Computed values

| compound | space group | system | method | remark | result | observed |
|---|---|---|---|---|---|---|
| AgAuBr2 | P3m1 | under 1.5 GPa | PBE+D3(BJ) | - | lattice constant a 4.131 Å; cell parameter along the c axis 13.50 Å; mass density 7.735 g/cm3; mean nearest-neighbour distance 2.730 Å; shortest center-to-vertex distance in the Au coordination polyhedron 2.772 Å; maximum first-shell bond length around gold 2.871 Å | - |
| InGaAlN3 | P3m1 | - | PBE | - | mass density 5.502 g/cm3; mean nearest-neighbour distance 1.962 Å; lattice constant a 3.297 Å; cell parameter along the c axis 16.26 Å; avg. NN distance at the In site (4 neighbors) 2.128 Å | - |
| Ru3Co5 | Pmm2 | - | LDA | - | lattice constant a 3.519 Å; lattice parameter b 5.036 Å; cell parameter along the c axis 4.982 Å; mass density 11.24 g/cm3; mean nearest-neighbour distance 2.419 Å; shortest center-to-vertex distance in the Co coordination polyhedron 2.396 Å | - |
| wurtzite boron monophosphide | P6_3mc | - | GFN1-xTB (tight binding) | - | cell volume per atom 12.0 Å3/atom | BP (F-43m): volume = 11.77 Å³/atom (diffraction) |
| CuCsClI | P4/mmm | - | LDA+U | doubtful | hole effective mass mh* harmonically averaged over directions 0.705 m_e | - |
| ordered GaP0.2As0.8 | I-4 | +0.75% (001) biaxial strain | PET-OMat-S (machine-learned potential) | - | strain energy Es 0.873 meV/atom; average in-plane stress (tensile positive) 0.787 GPa | - |
| ordered Hf0.5Zr0.5N | P-6m2 | - | PBE | - | cell volume per atom 11.9 Å3/atom | - |
| Rb2MnTe2 | Ibam | under 2 GPa | PBEsol | - | lattice constant a 7.306 Å; lattice parameter b 14.11 Å; cell parameter along the c axis 6.800 Å; mass density 4.558 g/cm3; mean nearest-neighbour distance 3.016 Å; shortest center-to-vertex distance in the Te coordination polyhedron 2.685 Å | Rb2MnTe2 (Ibam): a = 7.667, b = 14.571, c = 6.996 Å (diffraction, on the paper's own axes) |